- In3GaTe4 [I-42m]: r2SCAN+rVV10 V/N 31.0 A^3/atom
- gamma-FeO(OH) [Cmc21]: r2SCAN+U+rVV10 V/N 9.2 A^3/atom [observed: volume 9.31 Å³/atom (diffraction)]
- BaSm2CoO5 [Immm]: r2SCAN+U V/N 14.5 A^3/atom [observed: volume 14.54 Å³/atom (diffraction)]
- Cu2InGaTe4 [I-4]: r2SCAN V/N 28.8 A^3/atom
- Ba4Sr2Y3Sb3O18 [P1]: r2SCAN V/N 14.7 A^3/atom
- Hf4MoC4 [I4/m]: r2SCAN V/N 13.2 A^3/atom
- Sr2LuRuO6 double perovskite: r2SCAN V/N 13.4 A^3/atom [observed: volume 13.36 Å³/atom (diffraction)]
- Ba4B2ON4 [Cmce]: r2SCAN V/N 19.2 A^3/atom [observed: volume 19.11 Å³/atom (diffraction)]